Calculated properties

## infinite-layer CaCuO2, at 20 GPa
PET-OMAD-S (machine-learned potential) results
remark: without LO-TO splitting
highest optical phonon frequency at Γ: 698 1/cm
experimental value: CaCuO2 (infinite-layer, P4/mmm): highest zone-centre phonon = 573 cm⁻¹ (film, 300 K, infrared reflectivity)

## TiS (titanium monosulphide) (P4/nmm)
GFN1-xTB (tight binding) results
mean atomic volume: 15.9 Å3/atom
experimental value: TiS (R-3m): volume = 14.86 Å³/atom (diffraction)

## Au1 Sn2 (Fm-3m)
GGA-PBEsol results
density ρ: 9.686 g/cm³
avg. NN distance rNN: 2.892 angstrom
unit cell dimension a: 6.678 angstrom
average Au-site bond length (8 nearest neighbors): 2.892 angstrom
experimental value: Au1 Sn2 (ε, orthorhombic, Pbca): density = 10.07 g/cm³

## CaAl2Si2-type BaMg2As2
PBE+D3(BJ) results
mean atomic volume: 26.3 Å3/atom

## Ba1 Mg4 (I4/mmm)
r²SCAN results
average DOS within approximately ±0.2 eV of the Fermi level: 0.770 states/eV per atom

## Rh1 Ru5 (P-6m2)
GGA-PBEsol results
intrinsic resistivity at 300 K: 8.0 micro-ohm cm

## rock-salt LaS (Fm-3m)
GGA-PBE results
C44: 23.29 GPa
Hill-averaged Poisson ratio: 0.287
isotropic aggregate VP: 4.965 km/s
aggregate shear-wave velocity VS: 2.713 km/s
ΘD (elastic): 305.0 K
experimental value: Debye temperature = 276 K (NaCl type, calorimetric, from specific heat at helium temperatures)

## kotulskite (palladium monotelluride), at 3 GPa
GGA-PBEsol results
lowest Γ-point phonon frequency excluding acoustic modes (imaginary reported as negative): 84.03 1/cm
phonon-induced electrical resistivity parallel to the basal plane at 300 K: 24.07 micro-ohm cm
phonon-limited resistivity along the c axis at 300 K: 15.76 micro-ohm cm
conduction-electron mean free path at 300 K: 5.847 nm
experimental value: PdTe (NiAs-type hexagonal, P63/mmc) at ambient pressure: resistivity = 61.7 μΩ cm (single crystal, 300 K, four-probe resistivity)

## B1 Ga1 P2 (P-4m2)
GLLB-SC results
conduction-band effective mass: 0.26 m0

## Au3 Cs1 Te2 (P-3m1)
GW (G0W0 from PBE) results
calculated lowest direct band-gap energy E_dir: 2.983 eV

## half-Heusler LiCdAs (F-43m)
r2SCAN+rVV10 results
mean atomic volume: 20.5 Å3/atom

## Pd (palladium), -3% biaxial strain in the (001) plane, other dimensions held
GGA-PBEsol results
average DOS within approximately ±0.2 eV of the Fermi level: 1.966 states/eV per atom
average vF: 3.207 10⁵ m/s
orientationally averaged unscreened plasma frequency: 8.014 eV
ωp (basal plane): 8.026 eV
Drude plasma energy ħω_p along the c axis: 7.989 eV
ρ0λ averaged over transport directions: 3.775 10⁻¹⁶ Ω m²
experimental value: unstrained Pd (Fm-3m): plasma energy = 6.5 eV (crystalline, Drude fit), plasma energy = 5.67 eV (from infrared Drude fit, optical), plasma energy = 6.5 eV (crystalline, Drude range up to 0.16 eV, damping 0.16 eV, optical)

## beta-cristobalite silicon(IV) oxide (I-42d), +3% biaxial strain in the (001) plane, other dimensions held
GGA-PBEsol results
ΔE vs. the undeformed cell: 3.355 meV atom⁻¹
average in-plane stress (σxx + σyy)/2 (tensile > 0): 1.290 GPa

## C1 Nb1 V1 (P3m1)
PET-OMAD-S (machine-learned potential) results
VRH shear modulus G: 68.57 GPa
aggregate Young's modulus Y (VRH): 185.0 GPa
C11: 381.8 GPa
C12: 115.9 GPa
C13: 121.1 GPa
C33: 354.4 GPa

## Al1 Cu1 Rh2 (Pmm2)
MACE-MPA-0 (machine-learned potential) results
remark: without LO-TO splitting
highest optical phonon frequency at Γ: 293 1/cm

## ZnSe (zinc monoselenide), -0.75% biaxial strain in the (001) plane
PET-MAD-S 1.6 (machine-learned potential) results
ΔE vs. the undeformed cell: 0.586 meV atom⁻¹
average in-plane stress (σxx + σyy)/2 (tensile > 0): -0.590 GPa